Calculated properties

formula & space group & case & method & remark & atomic volume [Å^3/atom] & observed \\
\hline
α-N & #205 & - & HSE06+D3 & doubtful: two programs disagree under rVV10 & 21.3 & - \\
ordered Mg₀.₇₅Cd₀.₂₅Te & #215 & - & WC & - & 34.1 & - \\
SnGe8Si3 & Pmm2 & - & PET-MAD-S 1.6 (machine-learned potential) & - & 23.1 & - \\
1T-VTe2 & P-3m1 & -1.5% biaxial strain in the (0001) plane & rVV10 & - & 26.3 & unstrained VTe2 (C2/m): volume 24.47 Å³/atom (diffraction) \\
Nb₂V₃Al & #166 & - & PET-OMAD-S (machine-learned potential) & - & 14.9 & - \\
W₂NiAl₃ & #166 & - & CHGNet 0.3.0 (machine-learned potential) & - & 14.1 & - \\
ordered Si₀.₂₅Ge₀.₇₅ & #44 & - & Tersoff (force field) & - & 21.9 & - \\
BaLaAu2As2 & P-3m1 & - & DFT-PBEsol & - & 24.9 & - \\
CoV & Pm-3m & - & hybrid DFT (HSE06) & - & 12.3 & - \\
Sc₂NiZn & #123 & - & AM05 & - & 16.7 & - \\
HfCuGa & P-6m2 & - & DFT (r2SCAN) & - & 16.1 & - \\
Pd₅Ag₃ & #65 & +1.6% axial strain in the [010] direction & AM05 & - & 15.3 & - \\